DFT results

crystal & symmetry & system & measured & method & remark & result \\
\hline
ZrTeS$_2$ & Pm, No. 6 & - & - & HSE06+D3(BJ) & doubtful: it includes the strain energy of another functional's geometry & excess enthalpy over a mechanical mixture of P21/m ZrS$_3$ and P21/m ZrTe$_3$ 93.08 meV atom⁻¹ \\
HfZrSn6S16 & Cm & - & - & LDA & - & computed band-gap energy 0.91 eV \\
Ba$_2$SeH$_2$(10$\bar{1}$1) slab & P$\bar{3}$m1, No. 164 & 17.3 Å film & - & PBEsol & - & conduction band minimum below the vacuum level 0.81 eV \\
IrRu$_3$Cu$_2$ & P$\bar{3}$m1, No. 164 & - & - & LDA & - & DOS near E$_F$ (about ±0.4 eV) 0.927 states/eV per atom \\
zirconium trisulfide (ZrS$_3$) & P2$_1$/m, No. 11 & Fe atom occupying a S lattice site (site 1 of 3), 8.33% Fe & - & LDA & - & total spin magnetic moment of the cell 2 μB; largest local magnetic moment (spin contribution) 2.206 μB \\
Zn$_7$Se$_5$Te$_2$ & R3m, No. 160 & neutral missing Zn atom (site 7 of 7), 42-atom cell & - & r²SCAN & - & average nearest-neighbor outward relaxation at the defect site -0.052 Å; largest atomic shift in the host crystal 0.149 Å \\
RbSmSe$_2$(11$\bar{2}$0) slab & R$\bar{3}$m, No. 166 & 4.3 Å film & - & r2SCAN+SOC & doubtful: the cells may be in different spin or electronic states, so their differences needn't come from the stated change & maximum absolute local orbital moment 0.621 μB \\
Al$_2$Sn$_2$Si$_2$O$_{11}$ & P$\bar{1}$, No. 2 & - & - & rev-vdW-DF2 & - & m$_e$* 0.50 m0 \\
Zr$_2$N & P$\bar{3}$m1, No. 164 & - & - & WC & - & DOS near E$_F$ (about ±0.2 eV) 1.021 states/eV per atom; mean Fermi speed 2.533 10⁵ m/s \\
BiSbS$_3$ & C2/m, No. 12 & two-dimensional structure, 2 layers & - & r2SCAN+D3(BJ) & - & conduction band minimum below the vacuum level 4.78 eV \\
Sc6Ir5Pt & Cmmm & (010) surface, 6.6 Å film & - & LDA & - & E$_{vac}$ − E$_F$ 4.05 eV \\
Ba$_3$SrPt$_3$(0001) slab & R$\bar{3}$, No. 148 & 12.0 Å film & - & r2SCAN+SOC & - & DOS near E$_F$ (about ±0.2 eV) 0.509 states/eV per atom \\
tellurium disulfide (TeS$_2$) & C2, No. 5 & - & - & DSH & - & computed largest energy gap near the Fermi level 1.924 eV; computed gap between the highest occupied and lowest unoccupied levels 1.924 eV \\
CsNaPb2Br6 & R3 & neutral Br-on-Pb antisite (site 1 of 2), 40-atom cell, from the pure elements & - & PBEsol & doubtful & E$_{form}$ 3.14 eV \\
Co$_3$Cu & P$\bar{6}$m2, No. 187 & - & - & EAM (force field) & - & incompressibility 163 GPa \\
Sc$_3$RhGaAl$_2$Sn$_2$ & Amm2, No. 38 & - & - & HSE06 & doubtful: it includes the strain energy of another functional's geometry & heat of formation -0.81 eV/atom \\
HfTiVSe$_6$ & Cm, No. 8 & two-dimensional structure, 1 layer & - & rVV10 & - & heat of formation -0.86 eV/atom \\
PtAg$_2$ & - & thin film exposing the (10$\bar{1}$1) face, about 11 Å thick ({511} on the underlying cubic axes), with Pd for the outermost Ag & - & HSE06 & - & E$_{vac}$ − E$_F$ 5.03 eV \\
ordered HgSe$_{0.5}$Te$_{0.5}$(100) slab & Pmn2$_1$, No. 31 & 4.5 Å film & - & HSE06 & - & computed band-gap energy 1.93 eV \\
Ba$_2$MgF$_6$(10$\bar{1}$0) slab & P$\bar{3}$m1, No. 164 & 5.0 Å film & - & vdW-DF2 & doubtful: it includes the strain energy of another functional's geometry & γ$_{surf}$ 0.80 J/m2 \\
ordered Cd$_2$SnSe$_{0.5}$S$_{3.5}$ & Pm, No. 6 & - & - & optPBE-vdW & - & m$_h$* (harmonic average over directions) 0.769 m0 \\
sodium peroxide (NaO) & Immm, No. 71 & (100) facet, 12.5 Å film & - & HSE06 & - & conduction band minimum below the vacuum level 1.06 eV \\
ordered Zr$_{0.75}$Ti$_{0.25}$Te$_2$ & - & As atom occupying a Te lattice site (next to 1 Ti and 2 Zr) in a sheet, 1 in 24 & - & HSE06 & doubtful: it includes the strain energy of another functional's geometry & ΔE$_{sub}$ 0.83 eV \\
CoAl12 & Im-3 & - & - & EAM (force field) & - & volume per atom 16.5 Å³/atom \\
HfTi2O6 & P1 & neutral Li interstitial, 36-atom cell, from the pure elements & - & r2SCAN+rVV10 & - & E$_{form}$ -2.32 eV \\
Y$_4$RhAl & F$\bar{4}$3m, No. 216 & Au atom occupying a Rh lattice site, 1 in 4 & - & r²SCAN & - & a-axis length 13.58 Å; average of the 6 shortest interatomic distances from the doping site 2.914 Å; change in cell volume per atom 1.336 % \\
rhombohedral indium oxide & - & Bi atom occupying an In lattice site, 1 in 16 & undoped In2O3 (rhombohedral (corundum-type), from the matched diffraction card and hexagonal indexing, R-3c): optical gap = 3.08 eV (powder, UV-visible absorption) & AM05 & - & computed largest energy gap near the Fermi level 1.000 eV; computed gap between the highest occupied and lowest unoccupied levels 1.000 eV \\
Fr$_2$HgF$_2$Cl$_2$(100) slab & I4/mmm, No. 139 & 5.0 Å film & - & r2SCAN+rVV10+SOC & doubtful: it includes the strain energy of another functional's geometry & γ$_{surf}$ 0.26 J/m2 \\
HfCoSi(100) slab & I4/mmm, No. 139 & 7.4 Å film & - & HSE06 & - & computed band-gap energy 0.00 eV \\
CdHg3S4 & P-43m & - & - & r²SCAN & doubtful & computed band-gap energy 0.20 eV \\
Ni$_5$Ge(110) slab & Cmme, No. 67 & 4.0 Å film & - & r²SCAN & - & mean nearest-neighbor separation 2.412 Å; film thickness (nucleus to nucleus) 2.256 Å; min. internuclear distance 2.377 Å \\
PbSnS2 & C2/m & neutral Sn vacancy (site 1 of 3), 48-atom cell, from the pure elements & - & optB88-vdW & doubtful: it includes the strain energy of another functional's geometry & E$_{form}$ 1.44 eV \\